In2Sn2O5 (P-3m1), on the lattice of In2Zn2O5 by TM => computed band gap 0.0 eV
NdRh6Ge4 (P-6m2), at 4 GPa by SevenNet-0 (machine-learned potential) => volume 16 Å³/atom
Na5AuAs2 (R-3m) by B1WC => computed band gap 1.1 eV
Co2PdAl4 (Imm2) by r2SCAN => density 5.984 g/cm³, mean distance to the nearest neighbour 2.461 Å, lattice constant a 2.824 Å, lattice constant b 3.449 Å, lattice constant c 18.93 Å, mean distance from the Pd site to its 12 nearest neighbours 2.697 Å
FeRhPt (P4/nmm) by PBEsol => net magnetic moment 1.0 μB/atom
ordered WSe0.5Te1.5 (Pm), +1.5% biaxial strain in the (001) plane by HSE06+D3(BJ) => density of states within about 0.2 eV of the Fermi level 0.110 states/eV per atom
TiV2NbO8 (P2/m), at 5 GPa by HSE06 => largest spin moment on one atom 1.404 μB
Cd2Zn4Se3Te3 (P3m1) by r2SCAN => computed smallest direct gap 0.505 eV
Ru6AlSi (P4/mmm) by PET-OMat-S (machine-learned potential) => elastic constant C44 67.94 GPa, Poisson's ratio (Hill average) 0.403, longitudinal speed of sound in a polycrystal 5.444 km/s, transverse speed of sound in a polycrystal 2.195 km/s, elastic Debye temperature 308.6 K
YAu2Al2 (I4/mmm) by r2SCAN+SOC => volume 20 Å³/atom
LiMgPdPb (F-43m) by HSE06 => lowest optical phonon at the zone centre (negative if imaginary) 105.9 cm⁻¹
PbMgZnSe3 (P3m1), on the lattice of PbCdZnSe3 by r2SCAN => computed band gap 1.4 eV
MoSeTe, sheet by LDA (remark: doubtful) => ionization energy 5.1 eV
FeRhNi4 (Amm2) by PBEsol+DMFT => largest lasting moment of a d shell in the paramagnet 2.572 μB, largest instantaneous moment of a d shell 2.797 μB
Ti2CoRuGe2 (Pmc21) by mBEEF => volume 14 Å³/atom
YAlO2S (P4mm), -1.2% biaxial strain in the (001) plane by r2SCAN => volume 14 Å³/atom
Fe2NiZnC (P4/mmm), spins up-up-down by PBEsol => mean distance to the nearest neighbour 2.013 Å
Sr2CaMgCu4Sb4 (C2/m), -0.5% biaxial strain in the (001) plane by HSE06 => density of states within about 0.4 eV of the Fermi level 0.053 states/eV per atom
Mn3Ir (P63/mmc) by PBEsol => density 13.14 g/cm³, mean distance to the nearest neighbour 2.434 Å, lattice constant a 5.107 Å, lattice constant c 3.996 Å, mean distance from the Ir site to its 12 nearest neighbours 2.546 Å; vs expt.: Mn3Ir (L12 (AuCu3 type), Pm-3m): density = 11070 kg/m³
LiBi4Ta3O14 (C2/c) by r2SCAN => mean distance from the Ta site to its 6 nearest neighbours 1.993 Å
NbSi5C6 (P-4m2) by PBEsol => lowest optical phonon at the zone centre (negative if imaginary) 114.4 cm⁻¹
YCu (Cmcm) by HSE06 => bulk modulus 65 GPa; vs expt.: YCu (Pm-3m): bulk modulus = 70.5 GPa (single crystal, from single-crystal elastic constants)
CuMn2Se4 (Fd-3m), spins up-up-down-down by OFR2 => net magnetic moment 0.0 μB/atom
Al4SiO8 (C2/m) by MACE-MPA-0 (machine-learned potential) => formation energy -3.1 eV/atom